When Al₂NP [R3m] is calculated with PET-OMat-S (machine-learned potential), the average volume per atom is 15.2 Å^3/atom.
When brucite MgH₂O₂ is calculated with r2SCAN+D3(BJ), the average volume per atom is 7.7 Å^3/atom. In experiments on it, the volume is 8.20 Å³/atom (diffraction).
We ran PBE on SnS₂ [Fd3̄m] and found that its average volume per atom is 24.4 Å^3/atom.
We ran MACE-MPA-0 (machine-learned potential) on WMoO₆ [P4cc] and found that its average volume per atom is 14.4 Å^3/atom.
When CsRbSnBr₆ [F4̄3m] is calculated with PET-OMAD-S (machine-learned potential), the average volume per atom is 34.2 Å^3/atom.
When diamond cubic Si [Fd3̄m] is calculated with r²SCAN, the average volume per atom is 20.1 Å^3/atom. In experiments on it, the volume is 20.02 Å³/atom (300 K, diffraction).
When Zn3CdTe4 [P-43m] is calculated with MACE-MPA-0 (machine-learned potential), the average volume per atom is 31.5 Å^3/atom.
When Hf5ZrN8 [I-4] is calculated with PBE, the average volume per atom is 15.7 Å^3/atom.
We ran PBEsol on IrPtGe₂ [Pmn2₁] and found that its average volume per atom is 15.7 Å^3/atom.
When hexagonal close-packed Pb is calculated with PBEsol, the average volume per atom is 29.8 Å^3/atom. Measurements on Pb (P63/mmc) find a volume of 29.31 Å³/atom (diffraction).
We ran SevenNet-l3i5 (machine-learned potential) on CePt₂Si₂ [P4/nmm] and found that its average volume per atom is 17.9 Å^3/atom.
When NaTaO₃ [Cmcm] is calculated with PBE, the average volume per atom is 17.2 Å^3/atom. In experiments on NaTaO3 (Pnma), the volume is 12.54 Å³/atom (diffraction).
When ReRu [R3̄m] is calculated with PET-OMat-S (machine-learned potential), the average volume per atom is 14.5 Å^3/atom.
When AlGa₃Sb₄ [P4̄3m] is calculated with PET-OMat-S (machine-learned potential), the average volume per atom is 30.1 Å^3/atom.
When RbNiFeAs₂ [I4̄m2] is calculated with SevenNet-0 (machine-learned potential), the average volume per atom is 21.0 Å^3/atom.
When HfMoO5 [Pm] is calculated with PET-MAD-S 1.6 (machine-learned potential), the average volume per atom is 13.5 Å^3/atom.
When Ni₃Sn₂Sb₂ [C2/m] is calculated with SevenNet-l3i5 (machine-learned potential), the average volume per atom is 18.7 Å^3/atom.
We ran PET-OMat-S (machine-learned potential) on CsRbSn4Cl5Br5 [P1] and found that its average volume per atom is 35.2 Å^3/atom.
When Al₄P₃As [Amm2] is calculated with PBEsol, the average volume per atom is 21.1 Å^3/atom.
We ran PBEsol on Li₁₆Nb₂P₈O [R3̄] and found that its average volume per atom is 15.7 Å^3/atom.
When Ga₅NP₃As [Imm2] is calculated with r²SCAN, the average volume per atom is 18.6 Å^3/atom.
When Ag2BrCl [P-4m2] is calculated with GFN1-xTB (tight binding), the average volume per atom is 29.6 Å^3/atom.
We ran MACE-MPA-0 (machine-learned potential) on Li₂NbBiO₆ [R3] and found that its average volume per atom is 12.4 Å^3/atom.
We ran PBEsol on defect stannite ZnIn₂Se₄ and found that its average volume per atom is 26.6 Å^3/atom. When ZnIn2Se4 (I-4) is measured, the volume is 26.60 Å³/atom (diffraction).